Calculated properties

Mo2Se3Te (P3m1) was studied in GW (G₀W₀@PBEsol), where its calculated band gap equals 1.06 eV. When Mo2Se3Te (alloy, P63/mmc) is measured, the optical gap is 1.42 eV (1 layer, photoluminescence peak).
InAl3O6 (R3) (-0.75% biaxial strain in the (10-10) plane) was studied in PBE0@PBE, where its calculated band gap equals 5.96 eV.
Within HSE06, Ba2ScTaO6 (barium scandium tantalum oxide) (Pmm2) is found to have a calculated band gap of 2.68 eV. In the lab, Ba2ScTaO6 (Fm-3m) shows a band gap of 4.66 eV (powder, diffuse reflectance).
AgLiClBr (P3m1) ((10-10) biaxial strain, ε = +3%) was studied in PBE+D3(BJ), where its calculated band gap equals 1.97 eV.